DFT results

Q: What does DFT-LDA give for β-cristobalite SiO2 in I-42d (at 8 GPa)?
A: The calculated minimum direct band gap is 6.625 eV.
Experimentally, SiO2 (P42/mnm) at ambient pressure has an optical gap of 8.75 eV (single crystal, 290 K, optical absorption threshold).

Q: What does GW (G₀W₀@PBE) give for B1 lead(II) telluride ((001) in-plane biaxial strain of +1.5%, no out-of-plane cell relaxation)?
A: The calculated minimum direct band gap is 1.103 eV.
When unstrained PbTe (rocksalt, Fm-3m) is measured, the smallest direct gap is 0.32 eV (300 K, direct).

Task: estimate the HSE06+D3(BJ) result for wurtzite AlN in P63mc (+1% biaxial strain in the (10-10) plane, other dimensions held).
Answer: calculated minimum direct band gap 5.375 eV
Experiment gives unstrained AlN (wurtzite, P63mc) a band gap of 5.9 eV (300 K).

Q: What does HSE06@PBE give for ordered InSe0.5S0.5 in R3m, no. 160?
A: The calculated minimum direct band gap is 1.105 eV.

Task: estimate the HSE06@PBE result for T2-MgAl2C2 in P-3m1, no. 164.
Answer: calculated minimum direct band gap 3.836 eV

Task: estimate the HSE06@PBE result for zinc-blende ZnTe (uniaxial strain ε = +1% along [111]).
Answer: calculated minimum direct band gap 2.147 eV
In experiments on unstrained ZnTe (cubic, F-43m), the band gap is 2.26 eV (300 K).

Task: estimate the GLLB-SC result for rock-salt NaCl.
Answer: calculated minimum direct band gap 9.537 eV
Measurements on it find a band gap of 8.5 eV.

Task: estimate the DFT (PBE) result for 3C-silicon carbide.
Answer: calculated minimum direct band gap 4.522 eV
As measured, it has a smallest direct gap of 6.0 eV (3C, 298 K).

Q: What does HSE06 hybrid DFT give for ScAl2N3 in I-4m2, no. 119?
A: The calculated minimum direct band gap is 3.691 eV.

Q: What does DFT (PBEsol) give for SrMg2N2 in P-3m1, no. 164 (uniaxial strain ε = -1.6% along [11-20])?
A: The calculated minimum direct band gap is 1.803 eV.

Q: What does HSE06@PBE give for CuAu-type In0.5Ga0.5P?
A: The calculated minimum direct band gap is 1.743 eV.
Measurements on In0.5Ga0.5P (alloy, F-43m) find a band gap of 1.9 eV (298 K, direct, random alloy (disordered Ga/In)).

Q: What does PBEsol+D3(BJ)+U give for ordered ZnS0.5Te0.5 in P-4m2, no. 115 ((001) in-plane biaxial strain of +3%)?
A: The calculated minimum direct band gap is 1.179 eV.